Calculated properties

Ba1 In2 O4 in P21/c, single point on the r2SCAN geometry
functional: r2SCAN with independent particles and HSE06's gap, where absorption reaches 1 per μm
calculated optical gap: 3.16 eV
lab value: band gap 2.8 eV (monoclinic, powder, diffuse reflectance)

orthorhombic GeSe, lattice parameters and atomic positions from r2SCAN+rVV10
functional: r2SCAN+rVV10 with independent particles and HSE06's gap, where absorption reaches 1 per μm
calculated optical gap: 1.86 eV
lab value: band gap 1.2 eV (optical)